Computed values

| Formula | Symmetry | System | Method | Result | measured |
|---|---|---|---|---|---|
| Mn2CoSi3 | P21 | - | DFT (r2SCAN) | density 6.15 g/cm³; energy above competing phases 28 meV/atom; cohesive energy 4.56 eV/atom; states at Fermi level 0.23 per eV per atom | - |
| sillimanite (Al2SiO5) | - | - | SCAN | volume 10.3 Å³ per atom | volume = 10.35 Å³/atom (diffraction) |
| Co2Ni | Fd-3m | - | DFT (r2SCAN) | bulk modulus 194 GPa | - |
| InRhTiO5 | P21/c | - | DFT (r2SCAN) | volume 11.2 Å³ per atom | - |
| NiAlAsSe | P-3m1 | - | r2SCAN+rVV10 | density 5.36 g/cm³; energy above competing phases 137 meV/atom; cohesive energy 4.12 eV/atom; states at Fermi level 0.26 per eV per atom | - |
| SrV3In5 | P-1 | - | DFT (r2SCAN) | largest atomic moment 1.70 μB; magnetisation 0.00 T; size of the spin polarisation at Fermi level 0.00 % | - |
| Cd2BiBr | Pna21 | - | r2SCAN+rVV10 | net magnetic moment 0.00 μB per atom | - |
| TaAu2 | P6/mmm | - | DFT (r2SCAN) | calculated band gap 0.00 eV | - |
| Ge2S3F2 | C2221 | - | PET-MAD, harmonic, on a structure that the potential relaxed and DFT didn't | lowest optical phonon at Γ (negative if imaginary) by a learned potential 13 cm⁻¹; highest phonon at Γ without the LO shift by a learned potential 847 cm⁻¹; lowest phonon among the waves that double the cell (negative if imaginary) by a learned potential 6 cm⁻¹; most imaginary phonon (negative, or 0 if there is none) by a learned potential 0 cm⁻¹; top of the phonon spectrum by a learned potential 847 cm⁻¹; mean phonon frequency by a learned potential 261 cm⁻¹ | - |
| (2 0 -1)-oriented Ru2OBr2Cl4 surface | C2/m | - | r2SCAN+rVV10 | surface energy 0.16 J/m² | - |
| NaNi3O6 | C2/m | - | r2SCAN+U+rVV10 | volume 11.2 Å³ per atom | - |
| Nd3Tb3CrBiTe | P-6 | no spin | DFT (r2SCAN) | density 8.16 g/cm³; states at Fermi level 0.793 per eV per atom | - |